Computed values

1T-PtS2 (P-3m1); r²SCAN+D4; theoretical electronic band gap 0.9 eV; vs measured: band gap 0.95 eV (layer-type structure)
Hf$_{4}$O (Pm$\bar{3}$m, cubic), spin polarization neglected; r2SCAN; V/N 18 Å³ per atom
barium nickel tungstate (Ba$_{2}$NiWO$_{6}$) (Fm$\bar{3}$m, cubic); HSE06; V/N 13 Å³ per atom; vs measured: volume 13.11 Å³/atom (diffraction)
Ti$_{2}$InN MAX phase, point defect Ga$_{i}$; r2SCAN; binding energy E$_{b}$ of one inserted Ga atom -4.55 eV; relaxation volume of one Ga interstitial 24.3 Å^3; net cell magnetic moment change ΔM for one added Ga atom 0.00 Bohr magnetons
TaNi5Zn2 (I4/mmm), (112) surface, no spin; r2SCAN; surface energy 2.4 J/m2
Cs$_{2}$NiAs$_{2}$ (Cmcm, orthorhombic); r²SCAN+rVV10; E$_{form}$ -0.6 eV per atom
TaMnSi (120) surface (P$\bar{6}$2m, hexagonal); r2SCAN; electron work function 3.8 eV
HoFe3Ge2 (P63/mmc); r2SCAN; V/N 16 Å³ per atom
Mo$_{5}$Ge$_{3}$ (112) surface (I4/mcm, tetragonal); r2SCAN; surface energy 1.8 J/m2
Zr$_{6}$CN$_{2}$ (110) surface (C2/m, monoclinic), sites: 2; RPA, on RPBE's structures; ΔE$_{ads}$ of CO at the RPA level -3.09 eV
calcium gallate (CaGa$_{2}$O$_{4}$) (Fd$\bar{3}$m, cubic); HSE06; theoretical electronic band gap 4.6 eV
Y$_{2}$Bi$_{2}$O (C2/m, monoclinic); r²SCAN+rVV10; shear modulus of elasticity 30 GPa; Young's modulus E 78 GPa
SrNb$_{2}$O$_{4}$ (Pbcm, orthorhombic); r²SCANh; theoretical electronic band gap 1.9 eV
Th$_{5}$PSe$_{4}$ (110) surface (I4/mmm, tetragonal); r2SCAN; electron work function 2.6 eV
V2Ru3In (P4/mmm); r2SCAN; bulk modulus K 210 GPa
Li$_{5}$Ni$_{2}$Fe$_{5}$O$_{12}$ (Cm, monoclinic); r²SCAN+U; E$_{form}$ -1.8 eV per atom